DFT results

compound  symmetry  case  method  remark  result  experiment
Zr$_{6}$Cr$_{3}$Ir$_{2}$Au  Cmmm  -  DFT (r2SCAN)  -  lowest optical phonon frequency at Γ (imaginary shown as negative) 54.72 cm-1  -
Zr3NbPd8  C2/m  -  DFT (r2SCAN)  -  lowest optical phonon frequency at Γ (imaginary shown as negative) 17.06 cm-1  -
Rb$_{3}$NaAuICl$_{2}$  Pm  -  DFT (r2SCAN)  -  lowest optical phonon frequency at Γ (imaginary shown as negative) 28.62 cm-1; ε$_{∞}$ (isotropic average) 2.818; long-wavelength refractive index n$_{∞}$ averaged over polarisation directions 1.679  -
SrYScTe4  P2/m  +2.4% biaxial strain in the (001) plane  PET-OMAD-S (machine-learned potential)  -  lowest optical phonon frequency at Γ (imaginary shown as negative) 44.90 cm-1  -
TaNb$_{2}$Te$_{6}$H$_{3}$  Cm  -  rVV10  -  lowest optical phonon frequency at Γ (imaginary shown as negative) 99.22 cm-1  -
Na$_{2}$Sc$_{2}$S$_{3}$Te  C2  -  DFT (r2SCAN)  doubtful: it relaxed to a cell whose proportions differ from the given one's by over 8%  lowest optical phonon frequency at Γ (imaginary shown as negative) 65.55 cm-1; ε$_{∞}$ (isotropic average) 4.419; long-wavelength refractive index n$_{∞}$ averaged over polarisation directions 2.102  -
LaPtP  P63/mmc  -  DFT-PBEsol  -  lowest optical phonon frequency at Γ (imaginary shown as negative) 39.91 cm-1; ρ$_{ab}$ (phonon-limited, 300 K) 38.08 micro-ohm cm; ρ$_{ph}$(300 K) along c 116.3 micro-ohm cm; dimensionless electron–phonon coupling λ$_{el}$-ph 0.286; electronic mean free path at T = 300 K 6.547 nm  -
Al3As2Sb  P31m  -  DFT (r2SCAN)  -  lowest optical phonon frequency at Γ (imaginary shown as negative) 66.17 cm-1; directionally averaged lattice thermal conductivity κ$_{L}$ at 300 K 37.17 W/mK; κ$_{lat}$ ⊥ c at 300 K 38.21 W/mK; c-axis component of the lattice thermal conductivity tensor at 300 K 35.08 W/mK; average lattice thermal conductivity of the isotopically pure crystal at 300 K 37.83 W/mK  -
BaLaAu$_{2}$Zn$_{2}$  P-3m1  -  hybrid DFT (HSE06)  -  lowest optical phonon frequency at Γ (imaginary shown as negative) 48.22 cm-1  -
Sn$_{2}$BiSbS$_{5}$  R3m  -  rVV10  -  lowest optical phonon frequency at Γ (imaginary shown as negative) 27.09 cm-1  -
CuH$_{4}$WNS$_{4}$  I-4  -  r2SCAN+D3(BJ)  -  lowest optical phonon frequency at Γ (imaginary shown as negative) -187.2 cm-1  -
Ga5PN2Sb2  R3m  -  PET-OMAD-S (machine-learned potential)  -  lowest optical phonon frequency at Γ (imaginary shown as negative) 31.65 cm-1  -
Nb3Se  Pm-3n  -  PET-OMat-S (machine-learned potential)  -  lowest optical phonon frequency at Γ (imaginary shown as negative) 79.03 cm-1  -
Ba$_{2}$PtAu  Amm2  at a pressure of 3 GPa  hybrid DFT (HSE06)  -  lowest optical phonon frequency at Γ (imaginary shown as negative) 54.76 cm-1  -
Sr$_{6}$ZrO$_{8}$  Fm-3m  at a pressure of 8 GPa  DFT (r2SCAN)  -  lowest optical phonon frequency at Γ (imaginary shown as negative) 74.80 cm-1; directionally averaged lattice thermal conductivity κ$_{L}$ at 300 K 8.651 W/mK; average lattice thermal conductivity of the isotopically pure crystal at 300 K 8.691 W/mK  -
CsCo2P2  I4/mmm  -0.8% uniaxial strain along [001]  DFT (r2SCAN)  -  lowest optical phonon frequency at Γ (imaginary shown as negative) 75.00 cm-1  -
Ti$_{3}$Cu$_{4}$  I4/mmm  ε$_{biax}$ = -2% in the (001) plane  DFT-PBEsol  -  lowest optical phonon frequency at Γ (imaginary shown as negative) 118.1 cm-1  -
Ta$_{2}$Mo$_{3}$Ni  R-3m  -  MACE-MPA-0 (machine-learned potential)  -  lowest optical phonon frequency at Γ (imaginary shown as negative) 77.22 cm-1  -
Ga$_{2}$Se$_{3}$  I4$_{1}$md  ε$_{biax}$ = +2.4% in the (001) plane  DFT (r2SCAN)  -  lowest optical phonon frequency at Γ (imaginary shown as negative) 46.55 cm-1; ε$_{∞}$ (isotropic average) 5.370; long-wavelength refractive index n$_{∞}$ averaged over polarisation directions 2.317; linear birefringence (e-ray index minus o-ray index) -0.095  unstrained Ga2Se3 (F-43m): refractive index 2.7 (Wemple-DiDomenico fit to the index from reflectance below the gap); unstrained Ga2Se3 (phase not stated): electronic permittivity 8.9
AuGaSe$_{2}$  P1  -  rVV10  -  lowest optical phonon frequency at Γ (imaginary shown as negative) 53.99 cm-1  -
ZrNi$_{2}$As$_{2}$  P-3m1  -  hybrid DFT (HSE06)  -  lowest optical phonon frequency at Γ (imaginary shown as negative) 92.38 cm-1  -
hexagonal diamond Sn  P6$_{3}$/mmc  -  PET-OMAD-S (machine-learned potential)  metallic, and in good metals electrons carry most of the heat; the lattice part leaves out scattering by electrons, so may be too high  lowest optical phonon frequency at Γ (imaginary shown as negative) 27.10 cm-1; directionally averaged lattice thermal conductivity κ$_{L}$ at 300 K 7.430 W/mK; κ$_{lat}$ ⊥ c at 300 K 7.170 W/mK; c-axis component of the lattice thermal conductivity tensor at 300 K 7.952 W/mK; average lattice thermal conductivity of the isotopically pure crystal at 300 K 7.657 W/mK  Sn (I41/amd): thermal conductivity 74 W/(m K) (in the basal plane, 300 K); Sn (white, I41/amd): thermal conductivity 66.6 W/(m K) (298 K); Sn (β (white tin), I41/amd): thermal conductivity 0.527 W/(cm K), or 52.7 W/(m K) (single crystal, along c, 273.2 K)
Ti$_{2}$W$_{3}$  R-3m  +3% biaxial strain in (0001), no Poisson relaxation  MACE-MPA-0 (machine-learned potential)  -  lowest optical phonon frequency at Γ (imaginary shown as negative) 125.7 cm-1  -
KHI$_{2}$  I4/mcm  -  r2SCAN+D3(BJ)  -  lowest optical phonon frequency at Γ (imaginary shown as negative) 30.47 cm-1; ε$_{∞}$ (isotropic average) 3.430; long-wavelength refractive index n$_{∞}$ averaged over polarisation directions 1.852; linear birefringence (e-ray index minus o-ray index) -0.272  -
SrVO$_{2}$  R-3m  at the lattice parameters of CaVO$_{2}$  DFT-PBEsol  -  lowest optical phonon frequency at Γ (imaginary shown as negative) 200.8 cm-1  -
Bi3S3O2  I4/mmm  +1.6% biaxial strain in the (001) plane  PET-OMat-S+D3(BJ) (machine-learned potential)  -  lowest optical phonon frequency at Γ (imaginary shown as negative) 11.52 cm-1  -
CdHg$_{5}$S$_{4}$Te$_{2}$  P3m1  under uniaxial strain of +3% in the [11-20] direction  Stillinger-Weber (force field)  -  lowest optical phonon frequency at Γ (imaginary shown as negative) 23.21 cm-1  -
Na$_{2}$CuAsS$_{4}$  I-42m  -  DFT-PBEsol  -  lowest optical phonon frequency at Γ (imaginary shown as negative) 72.86 cm-1  -
K2BaPtO4  I-4m2  -  MACE-MPA-0 (machine-learned potential)  -  lowest optical phonon frequency at Γ (imaginary shown as negative) 53.67 cm-1  -
RbNaLi2Se2  P4mm  -  DFT-PBEsol  -  lowest optical phonon frequency at Γ (imaginary shown as negative) 74.95 cm-1; ε$_{∞}$ (isotropic average) 4.277; long-wavelength refractive index n$_{∞}$ averaged over polarisation directions 2.068; linear birefringence (e-ray index minus o-ray index) -0.056  -
SbTeS  C2/m  -  PET-OMAD-S (machine-learned potential)  doubtful: it relaxed to a cell whose proportions differ from the given one's by over 8%  lowest optical phonon frequency at Γ (imaginary shown as negative) 48.00 cm-1  -
CsBi$_{2}$F$_{7}$  Cmmm  -  SOGGA  -  lowest optical phonon frequency at Γ (imaginary shown as negative) -28.97 cm-1; ε$_{∞}$ (isotropic average) 2.929; long-wavelength refractive index n$_{∞}$ averaged over polarisation directions 1.712  -